DFT results

Task: estimate the LAK result for rhombohedral Mg$_2$ZnCu$_3$ in R$\bar{3}$m, #166.
Answer: calculated band gap 0.00 eV

Task: estimate the PET-MAD-S 1.6+D3(BJ) (machine-learned potential) result for monoclinic Ca$_3$MgPAsI$_2$ in Pm, #6.
Answer: energy of formation -1.59 eV/atom

Q: What does GGA-PBEsol give for orthorhombic Mn$_5$Ru in Cmmm, #65 (remark: doubtful)?
A: The energy of formation is 0.01 eV/atom.

Task: estimate the r²SCAN result for tetragonal NiZn$_3$ in I4/mmm, #139 (constrained to the NiAu$_3$ lattice).
Answer: density of states within about 0.2 eV of the Fermi level 0.411 states/eV per atom, mean Fermi velocity 7.784 10⁵ m/s, largest spin moment on one atom 0.000 μB, Drude plasma energy (mean over directions) 6.751 eV, Drude plasma energy (in the basal plane) 6.893 eV and Drude plasma energy (along c) 6.458 eV

Q: What does WC give for CuAu-ordered GaAlAs2 in P-4m2 (at 2 GPa)?
A: The calculated smallest direct gap is 1.113 eV.

Task: estimate the optB86b-vdW result for trigonal Cu$_2$AlSi$_2$ in P$\bar{3}$m1, #164.
Answer: volume 14.9 Å³/atom

Q: What does r²SCAN give for monoclinic ordered Sn$_{0.375}$Ge$_{0.625}$ in Cm, #8 (biaxially strained by +2% in the (001) plane)?
A: The volume is 28.0 Å³/atom.

Task: estimate the LDA result for tetragonal Ag$_2$Si in P4/nmm, #129.
Answer: volume 16.3 Å³/atom

Task: estimate the AM05 result for orthorhombic KNa$_2$CdH$_5$ in Immm, #71.
Answer: volume 14.8 Å³/atom

Q: What does r²SCAN give for chalcopyrite AgAlSe$_2$ (-1% [001] uniaxial strain)?
A: The energy relative to the unstrained cell is 0.211 meV/atom and the uniaxial stress, positive in tension is -0.278 GPa.

Q: What does HSE give for tetragonal NaZnCdGaO$_4$ in I$\bar{4}$, #82?
A: The calculated band gap is 2.82 eV.

Task: estimate the MACE-MPA-0 (machine-learned potential) result for tetragonal Y$_2$CuZn in P4/mmm, #123.
Answer: energy of formation -0.30 eV/atom

In the lab, unstrained InAs (F-43m) shows a highest zone-centre phonon of 214.8 cm⁻¹.
Q: What does HSE give for rock-salt InAs in Fm-3m (+1% biaxial strain in the (001) plane) (remark: without LO-TO splitting)?
A: The top optical phonon is 121 cm-1.

Task: estimate the LDA result for Sr2PdO4 in Cmmm (remark: doubtful).
Answer: mean electronic relative permittivity 4.800 and long-wavelength refractive index (mean over directions) 2.191

Task: estimate the r²SCAN result for TiMoCAs in P-6m2 (on the lattice of TiNbCAs).
Answer: density of states within about 0.2 eV of the Fermi level 0.430 states/eV per atom

Q: What does r²SCAN+D4 give for orthorhombic P$_2$O in Pnma, #62?
A: The volume is 14.9 Å³/atom.

Q: What does r²SCAN give for rhombohedral WVC$_2$ in R$\bar{3}$m, #166?
A: The resistivity times mean free path, ρλ (in the basal plane) is 5.691 10⁻¹⁶ Ω m² and the resistivity times mean free path, ρλ (along c) is 6.006 10⁻¹⁶ Ω m².

Task: estimate the r²SCAN+D3(BJ) result for Zn4S2SeTe in Pm (+1.6% uniaxial strain along [100]).
Answer: mean electronic relative permittivity 6.270 and long-wavelength refractive index (mean over directions) 2.504

Task: estimate the r²SCAN result for tetragonal CaPd$_2$PSi in I4mm, #107 (constrained to the CaPd$_2$PAs lattice).
Answer: mean distance to the nearest neighbour 2.532 Å and mean distance from the Si site to its 5 nearest neighbours 2.431 Å

Experimentally, Mg2GeO4 (olivine structure, Pnma) has a longitudinal speed of sound of 7.31 km/s (polycrystal, bulk density 4.038 g/cm3) and a transverse speed of sound of 4.16 km/s (polycrystal, bulk density 4.038 g/cm3). Experimentally, Mg2GeO4 (spinel, Fd-3m) has a shear modulus of 110 GPa (single crystal, 298 K).
Task: estimate the PET-OMat-S (machine-learned potential) result for Mg2GeO4 in Imma.
Answer: shear modulus (Hill average) 87.45 GPa, Young's modulus (Hill average) 218.0 GPa, energy relative to the Fd-3m structure 38.91 meV/atom, Poisson's ratio (Hill average) 0.246, longitudinal speed of sound in a polycrystal 7.969 km/s and transverse speed of sound in a polycrystal 4.623 km/s

Q: What does r²SCAN give for orthorhombic ordered Cd$_{0.4}$Zn$_{0.6}$S in Imm2, #44?
A: The density is 4.446 g/cm³, the mean distance to the nearest neighbour is 2.376 Å, the lattice constant a is 3.920 Å, the lattice constant b is 19.69 Å, the lattice constant c is 5.624 Å and the mean distance from the S site to its 4 nearest neighbours is 2.420 Å.

Q: What does HSE give for rhombohedral Pb$_3$SnSe$_3$Te in R3m, #160 (biaxially strained by -2% in the (0001) plane)?
A: The calculated smallest direct gap is 0.661 eV.

Q: What does SOGGA give for rhombohedral BeCd$_2$ZnSe$_4$ in R3m, #160 (constrained to the BeCd$_2$ZnS$_4$ lattice)?
A: The calculated smallest direct gap is 1.160 eV.

As measured, NbSe2 (P-6m2) at ambient pressure has a volume of 22.24 Å³/atom (diffraction).
Q: What does r²SCAN give for tetragonal NbSe$_2$ in P4$_2$/mnm, #136 (at 2.5 GPa)?
A: The volume is 22.9 Å³/atom.

Q: What does PET-OMAD-S (machine-learned potential) give for hexagonal KBeP in P6$_3$/mmc, #194?
A: The elastic constant C44 is 22.65 GPa, the Poisson's ratio (Hill average) is 0.188, the longitudinal speed of sound in a polycrystal is 6.694 km/s, the transverse speed of sound in a polycrystal is 4.149 km/s and the elastic Debye temperature is 499.4 K.

In the lab, unstrained PbO (P4/nmm) shows a smallest direct gap of 2.84 eV (300 K, optical absorption).
Task: estimate the TASK result for PbO in P63/mmc (on the lattice of BaO).
Answer: calculated smallest direct gap 0.776 eV

Task: estimate the r²SCAN+D3(BJ) result for orthorhombic CaAg$_2$SiS$_4$ in I222, #23.
Answer: calculated smallest direct gap 1.379 eV

Q: What does GGA-PBEsol give for rhombohedral AuAgCl$_6$ in R$\bar{3}$, #148 (biaxially strained by -0.5% in the (0001) plane) (remark: without LO-TO splitting)?
A: The top optical phonon is 308 cm-1.

Task: estimate the GGA-PBEsol result for Ru2Co2Ni in P2/m (-1% biaxial strain in the (001) plane).
Answer: volume 11.7 Å³/atom

Task: estimate the HSE result for monoclinic Sn$_3$CSi$_6$ in Cm, #8.
Answer: volume 21.6 Å³/atom

Task: estimate the PET-OMat-S (machine-learned potential) result for HgZn4SSe4 in R3m.
Answer: lowest optical phonon at the zone centre (negative if imaginary) 24.93 cm⁻¹, mean lattice thermal conductivity at 300 K 1.744 W/(m K), lattice thermal conductivity across the c axis at 300 K 2.256 W/(m K), lattice thermal conductivity along the c axis at 300 K 0.721 W/(m K) and mean lattice thermal conductivity at 300 K with a single isotope of each element 1.791 W/(m K)

Q: What does GGA-PBEsol give for monoclinic Ba$_2$AuIn$_3$ in Cm, #8?
A: The energy of formation is -0.56 eV/atom.